| Crystal | Symmetry | Case | Method | Volume [Å³/atom] | experiment |
|---|---|---|---|---|---|
| B6N5As | No. 155 | - | r²SCAN+rVV10 | 10.6 | - |
| rutile MoO2 | P42/mnm | -3% uniaxial strain along [110] | MACE-MPA-0 (machine-learned potential) | 12.0 | unstrained MoO2 (P42/mnm): volume 11.02 Å³/atom (diffraction) |
| AlIn2N3 | No. 9 | - | DFT-PBEsol | 13.6 | - |
| LaYAl2O6 | I-42m | -1.6% uniaxial strain along [100] | DFT-PBEsol | 10.3 | - |